NiBi2 (C2/m, no. 12), pressurized to 0.5 GPa / WC / computed band gap: 0.00 eV
AgAlTe2 (I-42d), -0.8% uniaxial strain along [110] / PBEsol / wavenumber of the lowest-lying optical phonon at the Brillouin zone centre (negative if imaginary): 31.66 cm⁻¹
WMoSi2C4 (P3m1, no. 156), +1% [0001] uniaxial strain / r2SCAN / computed band gap: 0.00 eV
NaGeP (R3m) / PBEsol / static dielectric constant κ: 14.5
infinite-layer SrCuO2, applied [110]–[001] shear of +2.25% / PBEsol+DMFT / largest persistent d-electron local moment in the paramagnet: 0.168 μ_B / highest instantaneous on-site magnetic moment of the d electrons: 0.750 μ_B / mass enhancement m*/m: 1.604
RuRhAl (Cmcm), on the lattice of RuCoAl / LDA / density of states within about 0.2 eV of the Fermi energy: 0.966 states/eV per atom
wurtzite GaP (P63mc) / PBEsol / mean atomic volume: 20.1 Å³ per atom [measured: GaP (F-43m): volume = 20.24 Å³/atom (diffraction)]
Cs5H4F (C2/m, no. 12) / PBEsol (remark: doubtful) / reciprocal of the direction-averaged inverse hole effective mass: 1.272 m₀
Hg2Zn5S4Se3 (R3m) / PBEsol / mean atomic volume: 22.2 Å³ per atom
CdCN2 (I-42d) / PBEsol / computed minimum direct band gap: 2.871 eV
RuCu (Amm2, no. 38) / AM05 / mean atomic volume: 12.4 Å³ per atom
SbSeO (I4/mmm, no. 139) / HSE06 (remark: doubtful) / me*: 0.27 m₀